Calculated properties

[optB86b-vdW] rucklidgeite (Bi2PbTe4) (R-3m), atomically thin sheet, 2L: IP = 5.2 eV
[PBEsol+D3(BJ)] B1 RbF: formation energy from the elements = -3.0 eV/atom; vs experiment: formation enthalpy -558 kJ/mol (298 K, thermochemical tables)
[DFT-r2SCAN] Zr4Se3S5 (P1): formation energy from the elements = -1.6 eV/atom
[MACE-MPA-0 (machine-learned potential)] Nb4C3N (Pm-3m): formation energy from the elements = -0.7 eV/atom
[DFT-PBE] clinopyroxene MgGeO3(001) surface (C2/c), 10.3 Å slab: IP = 6.6 eV
[DFT-PBE] Ni2CoFe2Mn(001) surface (P2/m), 6.1 Å slab: net spin moment = 2.1 μ_B/atom
[r2SCAN+rVV10] delta-SnAu (P6_3/mmc), neutral B in an interstitial position (B_i), Au-rich environment, 32 atoms per supercell (remark: doubtful: it includes the strain energy of another functional's geometry): defect formation enthalpy ΔHf = 2.5 eV
[MACE-MPA-0 (machine-learned potential)] ordered In0.75Al0.125Ga0.125P (Pm): vL (polycrystal) = 5.137 km s⁻¹, polycrystalline transverse sound velocity = 2.691 km s⁻¹, ΘD (elastic) = 305.6 K
[HSE03] AlBaSiH(11-20) surface (P3m1), 10.8 Å slab: calculated minimum direct band gap = 1.059 eV
[HSE06@PBE] 3R-MoS2 (R3m), atomically thin sheet, 3L (remark: doubtful): EA = 3.8 eV; vs experiment: MoS2 (P63/mmc): electron affinity 4 eV
[DFT-PBEsol] ordered GaSb0.75P0.25 (P-43m): volumetric mass density = 5.343 g cm⁻³, average distance from each atom to its closest neighbor = 2.502 Å, unit-cell parameter a = 5.942 Å, average nearest-neighbor distance around P (CN = 4) = 2.427 Å, average nearest-neighbor distance around Sb (CN = 4) = 2.625 Å
[EAM (force field)] MoSi2-type AlAu2(110) surface, 7.0 Å slab: E_surf = 0.9 J m⁻²
[B3LYP] AsPS3 (P21/c), neutral P vacancy, 40-atom cell (remark: doubtful): calculated largest energy gap near the Fermi level = 1.483 eV
[DFT-PBE] Pd(111) surface, 4.5 Å slab (remark: doubtful: it includes the strain energy of another functional's geometry): E_surf = 1.3 J m⁻²; vs experiment: Pd (fcc, Fm-3m): mean surface energy 2.1 J/m²
[DFT-PBEsol] WZrN2 (P-6m2), neutral missing W atom (VW), 32-atom supercell: average nearest-neighbor outward relaxation at the defect site = 0.255 Å, maximum host-atom displacement = 0.434 Å
[DFT (LDA)] ordered ZnS0.25Se0.5Te0.25(11-20) surface (P3m1), 4.0 Å slab: calculated minimum direct band gap = 3.208 eV